When tetragonal LiAgGa2Te4 (I-4) is calculated with Hartree-Fock, the calculated bandgap energy is 7.43 eV.

When rhombohedral HInS2 (R3m) is calculated with DSH, the calculated bandgap energy is 3.75 eV.

When rhombohedral Sb2Se3 (R-3c) is calculated with MVS, the calculated bandgap energy is 0.84 eV. Experimentally, Sb2Se3 (phase not stated) has a band gap of 1.2 eV (direct, approximate value).

When BAl2N3 (Cmc21) is calculated with DSH, the calculated bandgap energy is 6.85 eV.

We ran r2SCAN on monoclinic Tl3SeCl (C2/m) and found that its calculated bandgap energy is 0.51 eV.

When 3R-WS2 (R3m) (+3.6% shear strain between [11-20] and [1-100]) is calculated with HSEsol, the calculated bandgap energy is 1.64 eV. Measurements on unstrained WS2 (3R, R3m) find an optical gap of 2.07 eV.

We ran RS-DDH on rhombohedral In2Al3As3P2 (R3m) (+0.5% biaxial strain in the (0001) plane) and found that its calculated bandgap energy is 2.02 eV.

When tetragonal ordered IrGa0.2Al0.8 (P4/mmm) is calculated with HSE06, the calculated bandgap energy is 0.00 eV.

When B2AsP (P-4m2) is calculated with DD-PBE0, the calculated bandgap energy is 1.63 eV.

When triclinic Be3ZnCd2S4Se2 (P1) is calculated with HSE06, the calculated bandgap energy is 3.41 eV.

When LaScNi2Sn2 (P-3m1) (+0.75% shear strain between [11-20] and [0001]) is calculated with HSE06, the calculated bandgap energy is 0.00 eV.

We ran HSE06 on rhombohedral Nb3Mo3CuAl (R3) and found that its calculated bandgap energy is 0.00 eV.

When CaNbNO2 (I4cm) (on the lattice of SrNbNO2) is calculated with HSE06, the calculated bandgap energy is 2.93 eV. Experimentally, unstrained CaNbNO2 (Pnma) has an optical gap of 1.9 eV (powder, diffuse reflectance onset).

When Sn5GeSi3C3 (Cm) (+2% biaxial strain in the (010) plane) is calculated with HSE06, the calculated bandgap energy is 0.00 eV.

When orthorhombic Bi2OS2 (Ibam) (+3% shear strain between [100] and [001]) is calculated with LDA, the calculated bandgap energy is 1.04 eV. In experiments on Bi2OS2 (P4/nmm), the optical gap is 0.99 eV (from a Tauc plot that assumes a direct transition, at an unstated temperature, by diffuse reflectance, on a powder).

We ran SCAN on monoclinic BaPbCu4O6 (C2/m) and found that its calculated bandgap energy is 0.00 eV.